DFT results

* paratellurite (TeO$_{2}$): r2SCAN+rVV10 a-axis length 4.787 angstrom, c lattice constant 7.630 angstrom [experiment: a = 4.8 Å (tetragonal)]
* CdCl$_{2}$ (space group R-3m): PBEsol, harmonic, on the crystal relaxed again in that (remark: relaxed again to a c axis 7% longer than its ground state's) highest zone-center phonon frequency with LO-TO splitting 231 1/cm
* antifluorite Li$_{2}$Se: r2SCAN+D4 mean atomic volume 17.7 Å³ per atom [experiment: volume = 18.05 Å³/atom (diffraction)]
* LaRu4P12 (space group Im-3): revTPSS effective isotropic shear modulus μ 103 GPa, polycrystalline Young's modulus E 257 GPa, Poisson's ratio of a randomly oriented polycrystal 0.253, elastic stiffness c11 308 GPa, elastic stiffness c12 105 GPa, elastic stiffness c13 105 GPa